compound; space group; system; method; result; observed
spinel GeCu₂O₄; I4₁/amd; Al substituting for Cu, sublattice concentration 1/8; r²SCAN; "lattice parameter a 5.622 angstrom; length of lattice vector c 9.195 angstrom; mean dopant-site bond length (CN = 4) 1.873 angstrom; volumetric strain based on volume per atom -4.361 %"; -
Hf3TiBi2P2; P3m1; O substituting for P (next to 3 Hf and 3 Ti), 25% O; r²SCAN; "lattice parameter a 3.732 angstrom; length of lattice vector c 13.15 angstrom; mean dopant-site bond length (CN = 6) 2.363 angstrom; volumetric strain based on volume per atom -3.938 %"; -
ZnRuCa; C2/m; -; r²SCAN; "lattice parameter a 9.247 angstrom; unit-cell parameter b 5.453 angstrom; length of lattice vector c 5.144 angstrom"; -
CoSe₂; Fd3̄m; -; PBEsol; "lattice parameter a 9.554 angstrom; volumetric mass density 6.608 g cm⁻³; average distance from each atom to its closest neighbor 2.336 angstrom; minimum nearest-neighbour distance 2.336 angstrom"; CoSe2 (Pa-3): density 7.1618 g/cm³ (300 K)
SrGeTeO₆; P312; -; HSE06; "lattice parameter a 5.069 angstrom; length of lattice vector c 5.451 angstrom; volumetric mass density 5.254 g cm⁻³; average distance from each atom to its closest neighbor 1.974 angstrom; minimum nearest-neighbour distance 1.901 angstrom"; a = 5.066 Å (X-ray diffraction)
AgGaSeTe; I212121; Cd substituting for Ga, 1 in 8; r²SCAN; "lattice parameter a 6.069 angstrom; unit-cell parameter b 6.256 angstrom; length of lattice vector c 11.80 angstrom; mean dopant-site bond length (CN = 4) 2.717 angstrom; volumetric strain based on volume per atom 1.103 %"; -
4Hb-TaSe₂; -; -; r2SCAN+rVV10; "lattice parameter a 3.470 angstrom; length of lattice vector c 25.27 angstrom"; a = 3.455, c = 25.149 Å (diffraction)
Sr2CaP2O8; R-3m; -; r²SCAN; "lattice parameter a 5.348 angstrom; length of lattice vector c 19.52 angstrom"; -